DFT results

According to the study of adsorption in HSE06+D4 (starting from r²SCAN's structures), the (001) face of AgCuZnCl4 [I-4, No. 82] has a CO adsorption energy (HSE06+D4) of -0.73 eV.
At the PBE level, the NiSi2–Si junction (type B, doping density N = 3 × 10²⁰ cm⁻³) shows an ideal work of separation of 2.28 J m⁻².
According to PBEsol energies in the five-frequency model, Sb impurity in Cu at 370 °C and −1.5 GPa (remark: positive pressure is hydrostatic tension) has an activation energy Q for solute diffusion of 1.80 eV.
According to RPBE against the same mixture, LuRe2BC [Cmcm] (compare: mixture) has a RPBE formation energy with respect to the mixture of competing phases of 4 meV atom⁻¹.
At the r²SCAN+rVV10 level, Pb4Hf2Ta2O13 [Imm2] shows a calculated density of 9.65 g/cm^3, an E_hull (compound itself excluded from the hull) of -6 meV atom⁻¹ and a cohesive energy E_c of 6.49 eV atom⁻¹.
At the r2SCAN level, CoP2 [Pnnm] shows a calculated density of 5.16 g/cm^3, an E_hull (compound itself excluded from the hull) of 36 meV atom⁻¹, a cohesive energy E_c of 4.32 eV atom⁻¹ and a DOS(E_F) of 0.28 per eV per atom. In experiments on CoP2 (monoclinic, P21/c), the density is 5.08 g/cm³ (300 K).
According to r2SCAN, calcium ferrite-type NaScTiO4 has a formation energy per atom of -3.2 eV atom⁻¹.
At the PBE level, Th3Ga4 [Immm, No. 71] shows a volume of 25 A^3/atom.
According to r²SCAN+rVV10, AgBaN [I4/mmm] has a formation energy per atom of -0.3 eV atom⁻¹.
At the r²SCAN+rVV10 level, LiCu2I3 [P3m1, No. 156] shows a calculated density of 5.07 g/cm^3, an E_hull (compound itself excluded from the hull) of 32 meV atom⁻¹ and a cohesive energy E_c of 2.93 eV atom⁻¹.
According to r2SCAN, ZrGeSi [Cmcm, No. 63] has a calculated density of 6.06 g/cm^3, an E_hull (compound itself excluded from the hull) of 9 meV atom⁻¹, a cohesive energy E_c of 5.39 eV atom⁻¹ and a DOS(E_F) of 0.20 per eV per atom.
According to PBEsol, Ta3N5 [Cmcm] (compare: mixture) has a V_0 (PBEsol) of 12.67 A^3/atom and a PBEsol formation energy of -1.148 eV atom⁻¹. In the lab, Ta3N5 (Cmcm) shows a volume of 12.73 Å³/atom (diffraction) and a formation enthalpy of -849.8 kJ/mol (powder, high-temperature oxide melt drop solution calorimetry).
At the the study of doping limits (r²SCAN+rVV10, against HSE06's band edges) level, Ag3TaS4 [P-43m, No. 215] shows a p-type pinning energy relative to the VBM of 0.08 eV, an n-type doping limit below the conduction band minimum of 1.11 eV and a doping limit (lesser of n-type and p-type) of 0.08 eV.
According to r2SCAN, CaAl2O(BO3)2 [R-3c, No. 167] has a calculated density of 2.41 g/cm^3, an E_hull (compound itself excluded from the hull) of 20 meV atom⁻¹ and a cohesive energy E_c of 6.53 eV atom⁻¹.
According to PBEsol ΔSCF, SrYSi4N7 [P6_3mc, No. 186] has a Stokes shift of the Ce³⁺ emission of 0.62 eV.
According to r2SCAN, Ca2MgGe2 [P4/mbm] has a formation energy per atom of -0.6 eV atom⁻¹.